Crystal & Symmetry & System & Theory & Computed band gap E$_g$ [eV] & experiment \\
\hline
GeSe$_4$Sn & P222$_1$, No. 17 & 4 + 4 superlattice & HSE06 hybrid DFT & 2.4 & - \\
CeCuOS & P4/nmm, No. 129 & - & GGA-PBEsol & 0.0 & - \\
Ag$_3$Sn & Imm2, No. 44 & - & r2SCAN meta-GGA & 0.0 & Ag3Sn (Pmmn): band gap = 0 eV (a metal, no gap) \\
alpha-cristobalite germanium dioxide & - & - & HSE06 hybrid DFT & 5.6 & GeO2 (rutile, P42/mnm): band gap = 4.68 eV \\
FeB-type TiSi & Pnma & - & HSE06 hybrid DFT & 0.0 & band gap = 0 eV (metallic, no gap) \\
silicon disulfide & - & sheet, two layers, turned 180°, S over a deeper S & HSE06+D3 & 2.3 & - \\
N$_2$NiSn & I$\bar{4}$2d, No. 122 & - & vdW-DF2 & 0.0 & - \\
B2 CuPd & - & - & LDA (VWN) & 0.0 & band gap = 0 eV (metallic, no gap) \\